SiC in P63mc, started as P63mc (form 1); PBE; formation enthalpy -0.27 eV/atom; vs experiment: SiC (F-43m): formation enthalpy = -73.1 kJ/mol (give or take 0.033, at 298 K)
Pb₂BiTaO₆ in Pmna; PBEsol; formation enthalpy -1.71 eV/atom
WReS2Te2 in Pm; LDA (remark: doubtful: it includes the strain energy of another functional's geometry); formation enthalpy -0.40 eV/atom
Er₂EuMn₉ in R3̄m; PBE+U; formation enthalpy 0.17 eV/atom
CuBiPCl in P3m1; revPBE+D3 (remark: doubtful: it includes the strain energy of another functional's geometry); formation enthalpy -0.20 eV/atom
Au2ClBr in P3m1; PBEsol; formation enthalpy 0.11 eV/atom
Ru₅Cu₂Al₃ in P2/m; PBEsol; formation enthalpy -0.16 eV/atom
O3-LiMoO₂; PBE (remark: doubtful: it includes the strain energy of another functional's geometry); formation enthalpy -1.83 eV/atom
RhCoCuNi in Cm; PBE; formation enthalpy 0.09 eV/atom
SbO₂ in P4₂/mnm; SevenNet-0 (machine-learned potential); formation enthalpy -1.27 eV/atom; vs experiment: Sb2O4 (cervantite, Pna21): formation enthalpy = -907.5 kJ/mol (298.15 K)
CrNbCN in R3m; PBE+D2 (remark: doubtful: it includes the strain energy of another functional's geometry); formation enthalpy -0.58 eV/atom
Sr₂ZrHfO₆ in I4/m; PBEsol; formation enthalpy -3.44 eV/atom
ordered SnSe₀.₅Te₀.₅ in R3̄m; PET-OMAD-S (machine-learned potential); formation enthalpy -0.37 eV/atom
BaPbTi₂O₆ in P4mm; r2SCAN; formation enthalpy -3.01 eV/atom
CsPbCl₂Br in P4/mmm; PBE; formation enthalpy -1.54 eV/atom
TaNb3C4 in C2/m; PET-OMat-S (machine-learned potential); formation enthalpy -0.56 eV/atom